[r²SCAN+rVV10] monoclinic Cu2CdSnTe2Se2 in C2, monoclinic: magnetic moment per atom = 0.00 μB per atom
[r²SCAN+rVV10] Tl2SnAs2S6 in P-3: magnetic moment per atom = 0.00 μB per atom
[r²SCAN+U] Cs2KMnF6 in I4/mmm: E_f = -3.02 eV atom⁻¹
[DFT-r2SCAN] tetragonal Co5Ga4Ge in P4/mmm, tetragonal: calculated Eg = 0.00 eV
[an optimally tuned hybrid (PBE-based)] orthorhombic Rb2LiNbS4 in Fddd, orthorhombic: tuned short-range Hartree–Fock exchange fraction = 30.1 %, quadratic spread of the Wannier function used to tune the functional = 2.19 Å²
[DFT-r2SCAN] tetragonal CoZn3 in I4/mmm, tetragonal: shear modulus = 57 GPa, elastic modulus = 150 GPa
[DFT-r2SCAN] Mg2O(SO4) in C2/m, (001) surface: specific surface energy = 0.55 J/m²
[DFT-r2SCAN] cubic LaRu4P12 in Im-3, cubic: E_f = -0.77 eV atom⁻¹
[DFT-HSE06] tetragonal CuIn3Sb2Te2 in P-4m2, tetragonal: calculated min. direct gap = 0.49 eV
[DFT-r2SCAN] orthorhombic NaHgAsO4 in Cmcm, orthorhombic: E_f = -1.33 eV atom⁻¹
[DFT-r2SCAN] tetragonal tantalum arsenide in I41md, tetragonal, (103) slab: specific surface energy = 1.86 J/m²
[DFT-r2SCAN] D022 TaNi3 in I4/mmm: shear modulus = 104 GPa, elastic modulus = 274 GPa
[diffusion Monte Carlo on cohesion (with LDA's fixed nodes)] benitoite-type BaSi4O9: atomisation energy per atom calculated with diffusion QMC = 6.36 eV atom⁻¹
[DFT-r2SCAN] tetragonal FePt2Be in I4/mmm, tetragonal: E_f = -0.46 eV atom⁻¹
[DFT-r2SCAN] hexagonal Zr2GaN in P63/mmc, hexagonal, (10-11) slab: specific surface energy = 1.70 J/m²
[DFT-r2SCAN] tetragonal Na6CeO5 in I4mm, tetragonal: mean atomic volume = 14.1 Å³/atom
[DFT-HSE06] Suzuki phase Li6MgBr8: calculated min. direct gap = 5.98 eV
[DFT-r2SCAN] monoclinic Ba(N3)Cl in P21/m, monoclinic, (001) slab: IP = 6.00 eV
[DFT-r2SCAN] HfZr2Rh3 in Immm: density ρ = 10.37 g/cm3, energy relative to competing phases = -1 meV per atom, atomization energy per atom = 6.59 eV atom⁻¹, density of states at the Fermi level = 0.40 per eV per atom
[DFT-r2SCAN] rhombohedral CdAlSbTe in R3m, rhombohedral: mean atomic volume = 32.0 Å³/atom
[diffusion Monte Carlo on cohesion (with LDA's fixed nodes, against r²SCAN)] Ba3(BO3)As in P63/mmc: DMC correction to the cohesive energy = -0.02 eV atom⁻¹
[the RPA on formation and cohesion (on r²SCAN's orbitals)] tetragonal SrPd2As2 in I4/mmm, tetragonal (remark: from grey As): RPA energy of formation ΔEf = -0.81 eV atom⁻¹
[DFT-r2SCAN] alpha-ZnP2 in P43212: mean atomic volume = 19.6 Å³/atom [experiment: volume = 19.99 Å³/atom (diffraction)]
[DFT-HSE06] tetragonal LiSr2Nb3O10 in I-4m2, tetragonal: E_f = -2.88 eV atom⁻¹